{"formula": "WOCl₄", "sg": "I4", "case": "Ta_W defect, site fraction 1/5", "xc": "HSE", "calculated widest gap in the density of states around EF [eV]": 2.568, "calculated energy gap between occupied and unoccupied states [eV]": 0.256, "net spin magnetisation per cell [μB]": 1, "largest local spin magnetic moment μ_spin [μB]": 0.194}
{"formula": "Sb₂STe₂", "sg": "P-1", "case": "neutral S_Sb defect (next to 2 S and 4 Te), periodic cell with 30 atoms", "xc": "HSE06+D3(BJ)", "calculated widest gap in the density of states around EF [eV]": 0.512, "calculated energy gap between occupied and unoccupied states [eV]": 0.000}
{"formula": "Cd3PCl3", "sg": "Pm", "case": "N substituting for P, 1 in 4", "xc": "HSE12+SOC", "calculated widest gap in the density of states around EF [eV]": 2.396, "calculated energy gap between occupied and unoccupied states [eV]": 2.396, "observed": "undoped Cd3PCl3 (phase not stated): optical gap = 2.7 eV (UV-visible absorption)"}
{"formula": "SnSr₂O₄", "sg": "Cmce", "xc": "rMS-RPBEl", "calculated widest gap in the density of states around EF [eV]": 3.447, "calculated energy gap between occupied and unoccupied states [eV]": 3.447, "observed": "optical gap = 4.6 eV (roughly, at an unstated temperature, by optical absorption)"}
{"formula": "ZrS3", "case": "Cl substituting for S (3-fold site) in a sheet, 8.33% Cl", "xc": "r²SCAN", "remark": "doubtful", "calculated widest gap in the density of states around EF [eV]": 0.449}
{"formula": "RhBaO₆I", "sg": "P312", "case": "neutral Hᵢ defect, periodic cell with 27 atoms", "xc": "r²SCAN", "calculated widest gap in the density of states around EF [eV]": 0.817, "calculated energy gap between occupied and unoccupied states [eV]": 0.606}
{"formula": "YInSnBr6", "sg": "P312", "case": "neutral Br vacancy, 27-atom cell", "xc": "DSH", "remark": "doubtful", "calculated widest gap in the density of states around EF [eV]": 2.446}
{"formula": "H2MnAsO5", "sg": "C2/c", "case": "neutral As vacancy, 36-atom cell", "xc": "LDA", "remark": "not the ground state; doubtful", "calculated widest gap in the density of states around EF [eV]": 0.261}
{"formula": "Cs2GeI4", "sg": "I4/mmm", "case": "neutral Cs vacancy, 35-atom cell", "xc": "r²SCAN+rVV10", "calculated widest gap in the density of states around EF [eV]": 1.076, "calculated energy gap between occupied and unoccupied states [eV]": 0.000}
{"formula": "Ga₂In₃Sc₃N₈", "sg": "C2/m", "xc": "N12", "calculated widest gap in the density of states around EF [eV]": 1.368, "calculated energy gap between occupied and unoccupied states [eV]": 1.368}
{"formula": "CsBF₄", "sg": "Pnma", "case": "Rb_Cs defect, site fraction 1/4", "xc": "SCAN+rVV10", "calculated widest gap in the density of states around EF [eV]": 8.566, "calculated energy gap between occupied and unoccupied states [eV]": 8.566}
{"formula": "V₃Ba₂O₉", "sg": "P2₁", "case": "Sr_Ba defect (10-fold site), site fraction 1/4", "xc": "HSE", "remark": "doubtful", "calculated widest gap in the density of states around EF [eV]": 2.881}
{"formula": "Al3NP2", "sg": "Imm2", "case": "O substituting for N, 1 in 9", "xc": "LDA", "calculated widest gap in the density of states around EF [eV]": 0.415, "calculated energy gap between occupied and unoccupied states [eV]": 0.000}
{"formula": "AlGaInN₃", "sg": "P6₃mc", "xc": "HSE12", "calculated widest gap in the density of states around EF [eV]": 2.497, "calculated energy gap between occupied and unoccupied states [eV]": 2.497}
{"formula": "4H-SiC", "sg": "P6₃mc", "xc": "DD-r²SCANH", "calculated widest gap in the density of states around EF [eV]": 3.461, "calculated energy gap between occupied and unoccupied states [eV]": 3.461, "observed": "band gap = 3.1 eV (4H, 298 K)"}
{"formula": "ZnCdSSe", "sg": "P-4m2", "xc": "HSE", "calculated widest gap in the density of states around EF [eV]": 2.076, "calculated energy gap between occupied and unoccupied states [eV]": 2.076, "observed": "Cd0.5Zn0.5S0.5Se0.5 (wurtzite, P63mc): band gap = 2.45 eV (film, 300 K, optical transmission)"}
{"formula": "Ge3Si8C", "sg": "P3m1", "xc": "revPBE0", "calculated widest gap in the density of states around EF [eV]": 0.498, "calculated energy gap between occupied and unoccupied states [eV]": 0.498}
{"formula": "AlIn₃Sc₂N₆", "sg": "P2/m", "xc": "HSE", "calculated widest gap in the density of states around EF [eV]": 2.054, "calculated energy gap between occupied and unoccupied states [eV]": 2.054}
{"formula": "zinc-blende CdTe", "sg": "F-43m", "case": "Sr substituting for Cd, 1 in 16", "xc": "HSE", "calculated widest gap in the density of states around EF [eV]": 1.751, "calculated energy gap between occupied and unoccupied states [eV]": 1.751, "observed": "undoped CdTe (F-43m): band gap = 1.44 eV"}
{"formula": "K₃BAs₂", "sg": "C2/c", "xc": "r²SCAN+D3(BJ)-ATM", "calculated widest gap in the density of states around EF [eV]": 1.786, "calculated energy gap between occupied and unoccupied states [eV]": 1.786}
{"formula": "NaVF4", "sg": "P21/c", "xc": "HSE", "remark": "doubtful", "calculated widest gap in the density of states around EF [eV]": 3.196}
{"formula": "CaSb₂F₁₂", "sg": "C2", "case": "neutral Oᵢ defect, periodic cell with 45 atoms", "xc": "HISS", "calculated widest gap in the density of states around EF [eV]": 6.919, "calculated energy gap between occupied and unoccupied states [eV]": 6.919}
{"formula": "delafossite InAgO₂", "case": "Pd_In defect, site fraction 1/7", "xc": "GGA-PBEsol", "calculated widest gap in the density of states around EF [eV]": 0.404, "calculated energy gap between occupied and unoccupied states [eV]": 0.000, "observed": "undoped InAgO2 (α, delafossite, R-3m): band gap = 1.92 eV"}
{"formula": "GaAl₃Mg₂O₈", "sg": "Cm", "case": "neutral Vac_Al defect (4-fold site), periodic cell with 56 atoms", "xc": "r²SCAN", "calculated widest gap in the density of states around EF [eV]": 4.686, "calculated energy gap between occupied and unoccupied states [eV]": 0.127}
{"formula": "Ga₆PAs₂Sb₃", "sg": "Cm", "xc": "r²SCAN+rVV10", "calculated widest gap in the density of states around EF [eV]": 0.300, "calculated energy gap between occupied and unoccupied states [eV]": 0.300}
{"formula": "MgCd6ZnS8", "sg": "P-42m", "xc": "GGA-PBEsol", "calculated widest gap in the density of states around EF [eV]": 1.373, "calculated energy gap between occupied and unoccupied states [eV]": 1.373}
{"formula": "ZnRb₂Ge", "sg": "Cmcm", "case": "neutral Liᵢ defect, periodic cell with 32 atoms", "xc": "HSE", "remark": "doubtful: the moment doesn't fit the electron count, so bands are partly filled on this k-mesh", "calculated widest gap in the density of states around EF [eV]": 0.379, "calculated energy gap between occupied and unoccupied states [eV]": 0.000, "net spin magnetisation per cell [μB]": 0.750, "largest local spin magnetic moment μ_spin [μB]": 0.043}
{"formula": "MgLi₂Br₄", "sg": "Cmmm", "case": "Bi_Mg defect, site fraction 1/8", "xc": "HSE", "calculated widest gap in the density of states around EF [eV]": 3.121, "calculated energy gap between occupied and unoccupied states [eV]": 1.303, "net spin magnetisation per cell [μB]": 1}
{"formula": "Ca₆Ge₂O", "sg": "P2₁/c", "case": "neutral Nᵢ defect, periodic cell with 36 atoms", "xc": "HSE", "calculated widest gap in the density of states around EF [eV]": 0.310, "calculated energy gap between occupied and unoccupied states [eV]": 0.310, "net spin magnetisation per cell [μB]": 1, "largest local spin magnetic moment μ_spin [μB]": 0.024}
{"formula": "Sn₂Ge₃SiN₈", "sg": "Imm2", "case": "C_Ge defect (4-fold site), site fraction 1/6", "xc": "HSE12s", "calculated widest gap in the density of states around EF [eV]": 1.329, "calculated energy gap between occupied and unoccupied states [eV]": 1.329}
{"formula": "HfZrSn2Se8", "sg": "P3m1", "case": "Pb substituting for Sn (site 1 of 2), 1 in 6", "xc": "r²SCAN+D3(BJ)", "calculated widest gap in the density of states around EF [eV]": 0.481, "calculated energy gap between occupied and unoccupied states [eV]": 0.481}
{"formula": "TiZrHf₂O₈", "sg": "P-42m", "case": "neutral Fᵢ defect, periodic cell with 24 atoms", "xc": "HSE", "calculated widest gap in the density of states around EF [eV]": 4.825, "calculated energy gap between occupied and unoccupied states [eV]": 0.000}